Compound & Space group & Case & Theory & Remark & E_vac − E_VBM [eV] & experiment \\
\hline
WS2 & #194 & 2D form, 2 layers & LDA & - & 5.2 & WS2 (R3m): ionisation energy = 5.74 eV (film, 1 layer) \\
rutile-type SiO2(100) & - & 6.3 Å film & PBEsol & - & 8.7 & SiO2 (amorphous): ionisation energy = 9.4 eV \\
BN & P-6m2 & sheet, 4 layers & HSE06@PBE & doubtful & 6.7 & - \\
ordered Mg0.5Zn0.5Te(11-20) & #156 & 8.8 Å film & HSE06@PBE & - & 6.1 & - \\
Li4NH & I41/a & (001) surface, 7.4 Å film & r2SCAN & - & 2.4 & - \\
In2ScAlN4(010) & #8 & 6.9 Å film & HSEsol & - & 5.6 & - \\
1T-SnSe2 & - & 2D form, 1 layer & HSE06@PBE & - & 6.5 & - \\
B1 AgBr(001) & - & 5.8 Å film & HSE06@PBE & - & 6.7 & AgBr (Fm-3m): ionisation energy = 6 eV (photoemission threshold) \\